Calculated properties

We ran DFT (LDA) on Pb3Ge2Si [P3m1] and found that its V/N is 29 Å3/atom.
We ran DFT-PBE on Ta$_3$S$_4$ [C2/m] (uniaxial [100] strain of -1%) and found that its V/N is 17 Å3/atom.
As measured, Na2TeO3 (P21/c) has a volume of 14.67 Å³/atom (diffraction). When disodium tellurite [Pma2] is calculated with rVV10, the V/N is 16 Å3/atom.
Measurements on unstrained Ti (P63/mmc) find a volume of 17.64 Å³/atom (diffraction). We ran DFT-PBEsol on omega-phase titanium (+0.8% equibiaxial strain in (11$\bar{2}$0)) and found that its V/N is 17 Å3/atom.
We ran SCAN on Al$_3$PAsSb [P3m1] and found that its V/N is 24 Å3/atom.
In the lab, LaNbO4 (C2/c) shows a volume of 13.95 Å³/atom (diffraction). We ran AM05 on LaNbO4 [P-4m2] and found that its V/N is 12 Å3/atom.
We ran DFT-PBE on CdW$_6$SiSe$_6$ [P$\bar{6}$] and found that its V/N is 20 Å3/atom.
We ran DFT-PBEsol on Ti8N5 [P-4m2] and found that its V/N is 11 Å3/atom.
We ran MACE-MPA-0 (machine-learned potential) on Cu$_3$InO$_2$ [Pmma] and found that its V/N is 16 Å3/atom.
We ran DFT-PBEsol on InGaAsSb [P3m1] and found that its V/N is 28 Å3/atom.
When MoWSSe$_3$ [Cm] (-1.6% equibiaxial strain in (100)) is calculated with PET-OMat-S+D3(BJ) (machine-learned potential), the V/N is 19 Å3/atom.
As measured, unstrained Au5Sn (R32) has a volume of 17.88 Å³/atom (diffraction). We ran MACE-MPA-0 (machine-learned potential) on Au5Sn [R32] (-2% uniaxial strain along [11-20]) and found that its V/N is 19 Å3/atom.